Simulation summary

compound  space group  case  expt.  theory  volume [Å³/atom]
silver thiophosphate  I-42m  biaxial ε∥ = -1%, (001) plane  unstrained Ag3PS4 (Pmn21): volume 21.32 Å³/atom (diffraction)  PET-MAD-S 1.6 (machine-learned potential)  21.7